Compound & Symmetry & Case & Functional & Result & measured \\
\hline
trigonal ordered In0.5Al0.5N & P3m1, trigonal & ε_[0001] = +1%, uniaxial & MS2 & calculated direct band gap 0.947 eV & In0.5Al0.5N (alloy, wurtzite, P63mc): optical gap = 2.56 eV (film, sputtered on sapphire, degenerate n-type 10^20-10^21 cm-3, Burstein-Moss shifted) \\
Mn2SeTe & C222 & - & DFT (PBEsol) & calculated energy gap 0.84 eV & Mn2SeTe (alloy, P63mc): band gap = 2.7 eV (film, UV-visible optical transmission) \\